Simulation summary

- strontium zirconium trioxide (R-3c): TPSS atomic volume 14.1 Å³/atom; vs measured: SrZrO3 (Pnma): volume 13.79 Å³/atom (diffraction)
- Pb2Hg2Se3Te (P3m1): SevenNet-l3i5 (machine-learned potential) atomic volume 36.8 Å³/atom